Benchmark for Ba6EuF12Cl2 (P-6)

Lattice constant c
- calculated, PBE+U: 4.189 Å
- measured: 4.164 Å (diffraction)

Lattice constant a
- calculated, PBE+U: 10.64 Å
- measured: 10.593 Å (diffraction)